compound  symmetry  case  functional  cell volume per atom [Å³/atom]  experimental value
MnSiN2  Pna21  +3.6% biaxial strain in the (001) plane  DFT (PBEsol)  10.8  unstrained MnSiN2 (Pna21): volume = 10.89 Å³/atom (diffraction)
C  #227  biaxial ε∥ = -3%, (001) plane  GFN1-xTB (tight binding)  5.3  unstrained C (Fd-3m): volume = 5.67 Å³/atom (diffraction)
ZrSiGe₂  #160  -  PET-MAD-S 1.6 (machine-learned potential)  24.7  -
GaAlSb₂  #156  -  r²SCAN+rVV10  28.9  -
MnFePtNi9  P4mm  -2.4% biaxial strain in the (110) plane  DFT (PBEsol)  10.7  -
Pt₇NiGe₂Si₆  #6  -0.8% strain applied along the [100] axis  DFT (LDA)  14.7  -
AgCu2Sn  R3m  at 4 GPa  DFT (r2SCAN)  15.3  -
RhCo  #187  biaxial ε∥ = -1%, (0001) plane  PET-OMat-S (machine-learned potential)  12.5  -
Heusler MnRh2Sn  Fm-3m  -  DFT (PBE)  15.6  volume = 15.27 Å³/atom (diffraction)
WMoAl₁₀  #149  at a pressure of 8 GPa  DFT (r2SCAN)  14.3  -
VO₂  #225  -  DFT (PBE)  9.0  VO2 (P21/c): volume = 9.84 Å³/atom (diffraction)
alpha-MoSi₂  #139  at a pressure of 8 GPa  DFT (PBEsol)  12.8  MoSi2 (I4/mmm) at ambient pressure: volume = 13.42 Å³/atom (diffraction)
14H-SiC  P3m1  -1.6% uniaxial strain along [1-100]  DFT (r2SCAN)  10.2  unstrained SiC (P3m1): volume = 10.35 Å³/atom (diffraction)
Al₂SeS  #187  -  DFT (LDA)  22.3  -
ScInBi2O6  R3  -  SevenNet-l3i5 (machine-learned potential)  14.4  -
W₂Rh₂C  #166  biaxial ε∥ = -0.75%, (0001) plane  DFT (PBEsol)  12.7  -